Simulation summary

According to B3LYP, Ga1 Ge1 In1 O7 Si1 in P1, No. 1 has a theoretical minimum direct band gap of 4.617 eV. At the PBE level, Al1 Ga4 P5 in Cm, No. 8 ((001) biaxial strain, ε = +2%) shows a theoretical minimum direct band gap of 1.487 eV. At the LDA level, B1 Ga2 In1 N4 in P3m1, No. 156 shows a theoretical minimum direct band gap of 0.767 eV. According to GFN1-xTB (tight binding), Mo3 S4 Se4 W1 in P3m1, No. 156 (+2% biaxial strain in (0001), no Poisson relaxation) (remark: doubtful: it relaxed to a cell whose proportions differ from the given one's by over 8%) has a theoretical minimum direct band gap of 0.732 eV. According to HSE06@PBE, Ge2 In6 O9 Pt1 in Fm-3m, No. 225 ((001) biaxial strain, ε = +1%) has a theoretical minimum direct band gap of 2.270 eV. At the PBEsol level, Hf2 O6 Ti1 in Immm, No. 71 (at 4 GPa) shows a theoretical minimum direct band gap of 1.704 eV. Experiment gives unstrained MgSe (zinc blende, F-43m) a band gap of 4.05 eV (300 K). According to GW (G0W0 from PBE), rock-salt MgSe in Fm-3m (-0.75% uniaxial strain along [110]) has a theoretical minimum direct band gap of 3.628 eV. According to WC, La1 O7 Sc1 Si2 in C2, No. 5 (at 12 GPa) has a theoretical minimum direct band gap of 5.216 eV. According to PBE0, Al2 P1 Sb1 in P-4m2, No. 115 has a theoretical minimum direct band gap of 1.950 eV. Experiment gives unstrained C1 Si1 (cubic, F-43m) a smallest direct gap of 6.0 eV (300 K). At the GW (G0W0 from PBE) level, C1 Si1 in P3m1, No. 156 ((10-10) biaxial strain, ε = +3%) shows a theoretical minimum direct band gap of 3.675 eV. According to GW (G0W0 from PBE), Mo1 Te4 W1 in P-6m2, No. 187 has a theoretical minimum direct band gap of 1.187 eV. Experimentally, In2 S3 (β, I41/amd) has a smallest direct gap of 2.0 eV (300 K, optical). At the LDA level, In2 S3 in R-3c, No. 167 (remark: doubtful: the gap is so narrow that the bands may be crossed or inverted) shows a theoretical minimum direct band gap of 0.248 eV. According to GW (G0W0 from PBE), Mg1 S1 Se1 Zn1 in P3m1, No. 156 (uniaxial [0001] strain of +1.6%) has a theoretical minimum direct band gap of 3.050 eV. At the r2SCAN level, Al1 In1 O3 in C2/m, No. 12 shows a theoretical minimum direct band gap of 2.600 eV. In the lab, Al0.5In0.5N (alloy, wurtzite, P63mc) shows an optical gap of 2.56 eV (film, sputtered on sapphire, degenerate n-type 10^20-10^21 cm-3, Burstein-Moss shifted). At the GW (G0W0 from PBE) level, Al1 In1 N2 in P3m1, No. 156 (uniaxial [0001] strain of +1.5%) shows a theoretical minimum direct band gap of 1.618 eV. At the GW (G0W0 from PBE) level, Ge4 S1 Se2 Te1 in Pm, No. 6 (uniaxial [100] strain of +2%) shows a theoretical minimum direct band gap of 1.078 eV. In experiments on Cs2AgInBr6 (Fm-3m) at ambient pressure, the optical gap is 2.36 eV (powder, diffuse reflectance). According to PBE0, double perovskite Cs2AgInBr6 in Fm-3m (at 1.5 GPa) has a theoretical minimum direct band gap of 1.841 eV. At the PBE level, S1 Se1 Zn2 in P-4m2, No. 115 ((001) biaxial strain, ε = -2.4%) shows a theoretical minimum direct band gap of 1.665 eV. According to HSE06@PBE, Ge1 N8 Si5 in Pm, No. 6 ((001) biaxial strain, ε = -1%) has a theoretical minimum direct band gap of 5.854 eV. At the HSE06@PBE level, WHfSi2O8 in Imm2 shows a theoretical minimum direct band gap of 1.579 eV. At the LDA level, K2 Se3 in Cmc2₁, No. 36 shows a theoretical minimum direct band gap of 0.714 eV. Measurements on In1 Te1 (tetragonal TlSe-type, I4/mcm) find a band gap of 0.4 eV (77 K, scanning tunnelling spectroscopy). According to LDA, In1 Te1 in R3m, No. 160 has a theoretical minimum direct band gap of 0.192 eV. At the r2SCAN+D3(BJ) level, PbSnP2 in R3m (+4.5% biaxial strain in the (0001) plane) shows a theoretical minimum direct band gap of 0.361 eV. At the PBE+D3(BJ) level, Mg2 P2 Sr1 in P-3m1, No. 164 (in the unit cell of SrMg₂As₂) shows a theoretical minimum direct band gap of 1.703 eV. According to GFN1-xTB (tight binding), Ge1 Hf1 N8 Si4 in R3m, No. 160 (-3% biaxial strain in (10-10), no Poisson relaxation) has a theoretical minimum direct band gap of 1.827 eV. According to LDA, cubic perovskite YAlO₃ has a theoretical minimum direct band gap of 3.366 eV. At the PBEsol level, a two-dimensional (2D) nanosheet of Se1 Te1 W1 (biaxial strain ε∥ = +2.4%) shows a theoretical minimum direct band gap of 1.167 eV. At the LAK level, Ag1 Au1 O4 Sc2 in P-6m2, No. 187 (in the unit cell of AgAuIn₂O₄) shows a theoretical minimum direct band gap of 2.608 eV. According to HSE06@PBE, In2Ga3AlAs6 in Cm (+2% uniaxial strain along [100]) has a theoretical minimum direct band gap of 0.772 eV. According to SCAN, In1 N2 Sc1 in Pmm2, No. 25 ((001) biaxial strain, ε = -1.5%) has a theoretical minimum direct band gap of 1.737 eV. Experiment gives La2O3 (C-form, Ia-3) an optical gap of 5.6 eV (film, onset of strong absorption, UV absorption edge). According to B3LYP, hexagonal La₂O₃ in P-3m1, No. 164 has a theoretical minimum direct band gap of 5.888 eV. According to HSE06, pyrochlore Lu₂Ti₂O₇ ((001) biaxial strain, ε = -3%) has a theoretical minimum direct band gap of 3.887 eV.